{"compound": "BaPPt", "space_group": "P213", "system": "uniaxial [111] strain of +3%", "method": "DFT-PBEsol", "a [Å]": 6.553, "crystal density [g/cc]": 8.587, "mean NN distance [Å]": 2.613, "d_min(P–first shell) [Å]": 2.352, "d_max from P to its first coordination shell [Å]": 2.377, "mean strain normal to the load axis [%]": -0.865, "lab value": "unstrained BaPPt (cubic LaIrSi-type, P213): a = 6.533 Å (300 K, powder X-ray diffraction)"}
{"compound": "TlGeI3", "space_group": "R3m", "method": "DFT (r2SCAN)", "a [Å]": 8.244, "c [Å]": 11.11, "crystal density [g/cc]": 5.013, "mean NN distance [Å]": 2.891}
{"compound": "LuO8ScTa2", "space_group": "C2", "system": "-3% (001) biaxial strain", "method": "DFT-PBE", "a [Å]": 6.666, "unit cell dimension b [Å]": 10.52, "c [Å]": 5.037, "crystal density [g/cc]": 8.642, "mean NN distance [Å]": 1.959, "d_min(O–first shell) [Å]": 1.868}
{"compound": "CdHfO7Si2", "space_group": "C2", "system": "-1.6% (100) biaxial strain", "method": "DFT-PBEsol", "a [Å]": 6.874, "unit cell dimension b [Å]": 8.426, "c [Å]": 4.659, "crystal density [g/cc]": 5.774, "mean NN distance [Å]": 1.717, "d_min(Cd–first shell) [Å]": 2.199}
{"compound": "CoRu", "space_group": "R-3m", "method": "DFT-PBEsol", "remark": "not the ground state", "a [Å]": 2.581, "c [Å]": 12.38, "crystal density [g/cc]": 11.16, "mean NN distance [Å]": 2.545, "d_min(Ru–first shell) [Å]": 2.545, "d_max from Ru to its first coordination shell [Å]": 2.581}
{"compound": "HfSi4Ti3", "space_group": "Pm", "system": "uniaxial [001] strain of +2.4%", "method": "DFT-PBEsol", "a [Å]": 5.014, "unit cell dimension b [Å]": 3.621, "c [Å]": 6.724, "crystal density [g/cc]": 5.909, "mean NN distance [Å]": 2.491, "d_min(Si–first shell) [Å]": 2.391}
{"compound": "NbO4Zr", "space_group": "P4/mmm", "method": "DFT-PBEsol", "a [Å]": 3.552, "c [Å]": 4.971, "crystal density [g/cc]": 6.570, "mean NN distance [Å]": 2.157, "d_min(O–first shell) [Å]": 2.151, "d_max from O to its first coordination shell [Å]": 2.543}
{"compound": "AuPt", "space_group": "P-6m2", "method": "DFT (r2SCAN)", "a [Å]": 2.803, "c [Å]": 4.829, "crystal density [g/cc]": 19.81, "mean NN distance [Å]": 2.803, "d_min(Au–first shell) [Å]": 2.803, "d_max from Au to its first coordination shell [Å]": 2.907}
{"compound": "AlGaN4Sc2", "space_group": "P4/mmm", "method": "DFT-PBE", "a [Å]": 3.091, "c [Å]": 8.805, "crystal density [g/cc]": 4.790, "mean NN distance [Å]": 2.151}
{"compound": "Ba2O6SrV2", "space_group": "I4/mmm", "method": "PBE+U", "a [Å]": 4.013, "c [Å]": 21.08}
{"compound": "GeO2Sn", "space_group": "P4/nmm", "system": "+0.75% (001) biaxial strain", "method": "rev-vdW-DF2", "a [Å]": 3.757, "c [Å]": 9.183, "crystal density [g/cc]": 5.721, "mean NN distance [Å]": 2.172, "d_min(O–first shell) [Å]": 2.118, "d_max from O to its first coordination shell [Å]": 2.225}
{"compound": "BiCuLi2", "space_group": "Fm-3m", "system": "at 4 GPa", "method": "DFT-PBEsol", "a [Å]": 6.250, "crystal density [g/cc]": 7.791, "mean NN distance [Å]": 2.706, "d_min(Li–first shell) [Å]": 2.706, "d_max from Li to its first coordination shell [Å]": 2.706, "volumetric change [%]": -7.102}
{"compound": "rocksalt PSc", "system": "at 8 GPa", "method": "DFT-PBEsol", "a [Å]": 5.135, "crystal density [g/cc]": 3.726, "mean NN distance [Å]": 2.567, "d_min(P–first shell) [Å]": 2.567, "d_max from P to its first coordination shell [Å]": 2.567, "volumetric change [%]": -6.505, "lab value": "PSc (Fm-3m) at ambient pressure: a = 5.312 Å (X-ray diffraction), density 3.28 g/cm³ (X-ray)"}
{"compound": "As2Ga4NP", "space_group": "I-4", "method": "DFT-PBEsol", "a [Å]": 5.330, "c [Å]": 10.47, "crystal density [g/cc]": 5.290, "mean NN distance [Å]": 2.152, "d_min(P–first shell) [Å]": 2.341, "d_max from P to its first coordination shell [Å]": 2.341}
{"compound": "HfNiSi", "space_group": "Pnma", "method": "DFT-PBE", "a [Å]": 6.420, "unit cell dimension b [Å]": 3.788, "c [Å]": 7.227}
{"compound": "Si3TiV4", "space_group": "I4/mcm", "method": "DFT (r2SCAN)", "a [Å]": 9.508, "c [Å]": 4.685, "crystal density [g/cc]": 5.268, "mean NN distance [Å]": 2.456}